Q: What does G0W0 from r2SCAN give for AgInSiS4 in I-4?
A: The least direct gap by G0W0 from r2SCAN is 3.57 eV and the excess of the least direct gap over the band gap by G0W0 from r2SCAN is 0.34 eV.

Q: What does G0W0 from r2SCAN give for orthorhombic O<sub>3</sub>PdSr<sub>2</sub> in Immm (start: r²SCAN)?
A: The least direct gap by G0W0 from r2SCAN is 2.57 eV and the excess of the least direct gap over the band gap by G0W0 from r2SCAN is 0.40 eV.

Q: What does G0W0 from r2SCAN give for cubic Ga<sub>5</sub>O<sub>12</sub>Sc<sub>3</sub> in Ia-3d?
A: The least direct gap by G0W0 from r2SCAN is 6.29 eV and the excess of the least direct gap over the band gap by G0W0 from r2SCAN is 0.00 eV.

In the lab, CuInSSe (I-42d) shows a band gap of 1.25 eV (powder, diffuse reflectance).
Q: What does G0W0 from r2SCAN give for orthorhombic CuInSSe in I2<sub>1</sub>2<sub>1</sub>2<sub>1</sub>?
A: The least direct gap by G0W0 from r2SCAN is 0.39 eV and the excess of the least direct gap over the band gap by G0W0 from r2SCAN is 0.00 eV.

Experiment gives BaO6Ta2 (tetragonal, P4/mbm) a band gap of 3.8 eV.
Task: estimate the G0W0 from r2SCAN result for trigonal BaO<sub>6</sub>Ta<sub>2</sub> in P-31m.
Answer: least direct gap by G0W0 from r2SCAN 6.81 eV and excess of the least direct gap over the band gap by G0W0 from r2SCAN 0.14 eV

In experiments on BeTe (F-43m), the smallest direct gap is 4.2 eV.
Q: What does G0W0 from r2SCAN give for zinc blende BeTe (start: r²SCAN)?
A: The least direct gap by G0W0 from r2SCAN is 5.06 eV and the excess of the least direct gap over the band gap by G0W0 from r2SCAN is 1.83 eV.

Task: estimate the G0W0 from r2SCAN result for tetragonal CdHg<sub>2</sub>S<sub>4</sub>Zn in I-42m.
Answer: least direct gap by G0W0 from r2SCAN 1.46 eV and excess of the least direct gap over the band gap by G0W0 from r2SCAN 0.00 eV

Q: What does G0W0 from r2SCAN give for half-Heusler AuScSn (start: r²SCAN)?
A: The least direct gap by G0W0 from r2SCAN is 1.73 eV and the excess of the least direct gap over the band gap by G0W0 from r2SCAN is 1.43 eV.

In the lab, Al2O5Si (Pnnm) shows a band gap of 9.2 eV (andalusite, 300 K, normal-incidence specular reflectance).
Task: estimate the G0W0 from r2SCAN result for andalusite (Al<sub>2</sub>O<sub>5</sub>Si).
Answer: least direct gap by G0W0 from r2SCAN 8.44 eV and excess of the least direct gap over the band gap by G0W0 from r2SCAN 0.00 eV

Task: estimate the G0W0 from r2SCAN result for orthorhombic AuRb<sub>3</sub>Sn<sub>4</sub> in Pmmn (start: r²SCAN).
Answer: least direct gap by G0W0 from r2SCAN 1.50 eV and excess of the least direct gap over the band gap by G0W0 from r2SCAN 0.29 eV

Q: What does G0W0 from r2SCAN give for monoclinic Ca<sub>3</sub>Cs<sub>2</sub>I<sub>8</sub> in C2/m?
A: The least direct gap by G0W0 from r2SCAN is 6.60 eV and the excess of the least direct gap over the band gap by G0W0 from r2SCAN is 0.00 eV.